Calculated properties

## PtSBr2 [P21/m], +2% biaxial strain in the (100) plane
DFT-LDA results
calculated band gap: 0.88 eV

## Mg5O6Zn [P4/mmm], pressurized to 3 GPa
HSE results
calculated smallest direct gap: 5.694 eV

## Cs2FI3V [Immm], +3% [010] uniaxial strain
PET-OMat-S (machine-learned potential) results
remark: without LO-TO splitting
highest zone-center phonon frequency: 291 cm⁻¹

## ordered Al0.75Ga0.25As0.5Sb0.5 [C2]
HSE results
mean distance from Al to its 4 nearest neighbours: 2.566 Å
mean distance from Ga to its 4 nearest neighbours: 2.565 Å

## AlIn6P7 [I-4m2]
GGA-PBEsol results
remark: doubtful
mean electronic relative permittivity: 10.81
mean lattice thermal conductivity at 300 K: 29.39 W/(m K)
lattice thermal conductivity across the c axis at 300 K: 34.10 W/(m K)
mean lattice thermal conductivity at 300 K with a single isotope of each element: 29.52 W/(m K)
long-wavelength refractive index (mean over directions): 3.288

## Y2AgSn [P4/mmm]
GGA-PBEsol results
density of states within about 0.2 eV of the Fermi level: 0.971 states/eV per atom
mean Fermi velocity: 2.696 10⁵ m/s
shear modulus (Hill average): 24.86 GPa
Young's modulus (Hill average): 66.85 GPa
elastic constant C11: 109.3 GPa
elastic constant C12: 36.72 GPa

## ordered Mg0.5Zn0.5SiSb1.5P0.5 [P1], -0.8% [001] uniaxial strain
PET-MAD-S 1.6+D3(BJ) (machine-learned potential) results
volume: 25.7 Å³ per atom

## BeCaN4Si2 [I-4]
r²SCAN results
formation energy: -1.15 eV per atom

## Au3Ni [P4/mmm]
HSEsol results
calculated band gap: 0.00 eV

## CHf2Mg [R3m]
MACE-MPA-0 (machine-learned potential) results
lowest optical phonon at the zone centre (negative if imaginary): 73.65 cm⁻¹

## MgTiF6 [R-3]
PET-MAD-S 1.6 (machine-learned potential) results
volume: 14.2 Å³ per atom

## Ge4MoV [C2/m]
r²SCAN results
mean distance from Ge to its 10 nearest neighbours: 2.709 Å

## Cd2O6SbY [R3], shear strain of +2.25% between the [0001] and [11-20] directions
HSE06+BSE results
refractive index at 589 nm with excitons: 2.083

## FeGa [Pm-3m]
MS-PBEl results
net magnetic moment: 1.03 μB per atom

## In2Rh [I4/mcm]
WC results
density of states within about 0.4 eV of the Fermi level: 0.508 states/eV per atom

## MgHgSn2As4 [I-4]
HSE results
volume: 28.0 Å³ per atom

## Ag2Br4Cl2Hf [C2/m]
HSE results
calculated smallest direct gap: 3.554 eV

## Fe5MoGe2 [P-4m2]
r²SCAN results
formation energy: 0.05 eV per atom

## molybdenum tribromide [C2/m], in the MoCl3 lattice
rVV10 results
calculated band gap: 0.88 eV

## ordered InP0.5Sb0.5 [R3m], pressurized to 1.5 GPa
r²SCAN results
change in volume: -2.651 %

## Au [Fm-3m], +3% uniaxial strain along [110]
GGA-PBEsol results
volume: 17.1 Å³ per atom
measured: unstrained Au (Fm-3m): volume = 16.88 Å³/atom (293 K, diffraction)

## FeZnZr2 [P4/mmm]
DFT-LDA results
remark: doubtful: it includes the strain energy of another functional's geometry
formation energy: -0.23 eV per atom

## Ba2CoSn [R3m]
PET-OMat-S (machine-learned potential) results
formation energy: -0.13 eV per atom

## Cu2C4N2H4IBr [P1]
HSE06+D3 results
calculated band gap: 2.02 eV